Computed values

crystal	space group	system	functional	remark	result	experimental value
wurtzite InP (10-10)	P6$_{3}$mc	film 3.6 angstroms in thickness	PBEsol	doubtful: it includes the strain energy of another functional's geometry	surface energy 0.54 J/m2	InP (F-43m): surface energy 0.86 J/m² (single crystal, (110) face, indentation bend fracture)
L11 CuNi (11-20)	-	film 7.4 angstroms in thickness	PBEsol	-	surface energy 2.45 J/m2	-
Ni$_{2}$KSe$_{2}$ (100)	I4/mmm	film 7.8 angstroms in thickness	PBEsol	-	mean distance to the nearest neighbour 2.499 Å; distance between the film's outermost nuclei 6.243 Å; shortest distance between two atoms 2.233 Å	-
ZrZnO$_{3}$ (11-20)	R3c	film 10.6 angstroms in thickness	revPBE	-	computed band gap 3.39 eV	-
Pt$_{2}$GeSi	Pmn2$_{1}$	-	PBE	-	density of states within about 0.2 eV of the Fermi level 0.243 states/eV per atom	-
GeSSe	P3m1	isolated sheet, 2L	PBEsol+D3	doubtful	work function 6.00 eV	-
VNbO$_{5}$ (010)	Cm	film 9.3 angstroms in thickness	HSE06	-	electron affinity 4.65 eV	-
Al$_{2}$InAsSb$_{2}$ (010)	Cm	film 8.7 angstroms in thickness	r²SCAN	-	electron affinity 3.93 eV	-
SnHfS$_{2}$Se$_{2}$	Pm	isolated sheet, 3L	PBE+D3(BJ)	-	mean distance to the nearest neighbour 2.582 Å; height between the outermost atoms 15.09 Å; mean spacing of the layers 5.992 Å	-
L12 SnMg$_{3}$	-	-	PBEsol	-	volume 22.0 Å³/atom	-
MgCaSiCO$_{6}$	R3	-	LDA	-	volume 11.1 Å³/atom	-
In$_{4}$Se$_{3}$S	C2/m	isolated sheet, layer number N = 1	HSE06@PBE	doubtful	ionization energy 6.51 eV	-
HfTiN	Pmn21	-	SevenNet-l3i5 (machine-learned potential)	without LO-TO splitting	highest zone-center phonon frequency 476 cm-1	-
AlCl3	-	2D form	PBEsol	-	computed widest gap near the Fermi level 5.474 eV; computed gap between filled and empty levels 5.474 eV	-
AlGa$_{2}$N$_{3}$	R3	-	r²SCAN	-	computed widest gap near the Fermi level 3.094 eV; computed gap between filled and empty levels 3.094 eV	AlGa2N3 (alloy, P63mc): band gap 4.09 eV (film, photoluminescence peak)
WSeTe	P6$_{3}$mc	isolated sheet, layer number N = 1	PET-MAD-S 1.6+D3(BJ) (machine-learned potential)	-	cleavage energy 0.44 J/m2	-
Mg$_{2}$GeSiN$_{4}$	Pc	V$_\text{N}$[0] (site 3 of 4), vs. pure elements, 32 atoms/cell	revPBE+D3(BJ)	doubtful: it includes the strain energy of another functional's geometry	formation energy 4.19 eV	-
Zn$_{2}$Mg$_{3}$O$_{5}$ (100)	C2/m	film 8.6 angstroms in thickness	PBE+U	-	work function 4.96 eV	-
Bi2Sb6SeS5Te6	Pm	-	PBE+D3(BJ)	-	density 6.368 g/cm³; mean distance to the nearest neighbour 2.872 Å; lattice constant a 7.133 Å; lattice constant b 4.114 Å; lattice constant c 19.29 Å; β of the conventional cell 97.10 °	-
4H-SiC (10-10)	-	H-terminated 10.7 Å slab	HSE06@PBE	-	ionization energy 5.58 eV	-
alpha-PbO2-type ZnF$_{2}$	-	Cu$_\text{Zn}$, doped with 12.5% copper	r2SCAN0+D4	doubtful	computed widest gap near the Fermi level 6.058 eV	undoped ZnF2 (P42/mnm): band gap 7.0 eV
Zr$_{3}$HfO$_{8}$	Pmm2	V$_\text{O}$[0] (site 5 of 6), vs. pure elements, 24 atoms/cell	PBE	-	formation energy 6.02 eV	-
CsK3Ag2Bi2	Pm	-	PET-OMat-S (machine-learned potential)	-	formation energy -0.32 eV/atom	-
thiospinel Ti$_{2}$LiS$_{4}$	-	-	PBE	doubtful	net magnetic moment 0.03 μB/atom	-